First-principles data

With PBE+D3, we obtain for 2H-SnS2 (P-3m1) (-1.5% biaxial strain in the (0001) plane) a calculated minimum direct band gap of 1.861 eV. In experiments on unstrained SnS2 (CdI2 type, P-3m1), the smallest direct gap is 2.88 eV (single crystal, forbidden direct transitions, optical absorption).
Calculations on BaHgO$_{2}$ (R-3m) (-1.5% biaxial strain in the (0001) plane, other dimensions held) with GW (G0W0 from PBE) yield a calculated minimum direct band gap of 4.395 eV.
Calculations on Al$_{2}$As$_{2}$GaP (P3m1) with HSE06@PBE yield a calculated minimum direct band gap of 2.200 eV.
With PBE+SOC, we obtain for thallous bromide (Fm-3m) (on the lattice of TlCl) a calculated minimum direct band gap of 1.373 eV. As measured, unstrained TlBr (Pm-3m) has a smallest direct gap of 3.02 eV.
With HSE06@PBE, we obtain for KAgF4 (I4/mcm) a calculated minimum direct band gap of 3.962 eV.
With SCAN, we obtain for GeSi3 (R3m) a calculated minimum direct band gap of 1.474 eV.
Calculations on PbTe (Fm-3m) (on the lattice of CaTe) with GW (G0W0 from PBE) yield a calculated minimum direct band gap of 0.719 eV. When unstrained PbTe (rocksalt, Fm-3m) is measured, the smallest direct gap is 0.32 eV (300 K).
With GW (G0W0 from PBE), we obtain for MgZnO2 (P4/mmm) (+0.8% biaxial strain in the (110) plane) a calculated minimum direct band gap of 4.455 eV. Measurements on MgZnO2 (alloy, P63mc) find a band gap of 4.5 eV (film).
With GGA-PBE, we obtain for tricalcium dibismuthide (P-3m1) (remark: doubtful: it relaxed to a cell whose proportions differ from the given one's by over 8%) a calculated minimum direct band gap of 0.541 eV.
Calculations on AlB$_{2}$N$_{3}$ (I-4m2) (+1.6% biaxial strain in the (001) plane, other dimensions held) with MS2 yield a calculated minimum direct band gap of 3.943 eV.
With GGA-PBEsol, we obtain for CaGaSnH (P3m1) a calculated minimum direct band gap of 0.922 eV.
Calculations on scandium(III) oxide (P-3m1) with GGA-PBE yield a calculated minimum direct band gap of 3.928 eV. When Sc2O3 (Ia-3) is measured, the band gap is 5.7 eV.